Simulation summary

PbTiO3 (Amm2) by PBE0 → theoretical Eg 4.09 eV
ZrSiC2 (P3m1) by WC → theoretical Eg 0.55 eV
Ba2ScSbO6 (P4/mmm), ordering with P4/mmm symmetry, 33% of pairs unlike by r²SCAN → theoretical Eg 1.20 eV; vs observed: Ba2ScSbO6 (Fm-3m): band gap 4.2 eV (powder, diffuse reflectance)
GeSiC2 (P3m1) by WC → theoretical Eg 1.65 eV
YTaO4 (P-4m2), cell parameters taken from InTaO4 by LDA → theoretical Eg 2.36 eV; vs observed: unstrained YTaO4 (phase not stated): optical gap 5.1 eV (absorbance spectrum)
In4Au3P7 (R3m) by MS2 → theoretical Eg 0.00 eV
Ba2PTaO6 (Fm-3m) by HSE06@PBE → theoretical Eg 3.09 eV
Hg4CdSeTe4 (R3m), cell parameters taken from Hg4ZnSeTe4 by r2SCAN+D3(BJ) → theoretical Eg 0.00 eV
YLuAl2O6 (I-42m) by r²SCAN → theoretical Eg 4.37 eV
ZrSiO4 (I-4m2), cell parameters taken from ZrTiO4 by r²SCAN → theoretical Eg 3.72 eV; vs observed: unstrained ZrSiO4 (phase not stated): band gap 6.5 eV
Li6NI3 (I4/m) by HSE06@PBE → theoretical Eg 3.61 eV
ZrTiGe2Si2 (F222), biaxially strained by +1.5% in the (001) plane by PBEsol → theoretical Eg 0.00 eV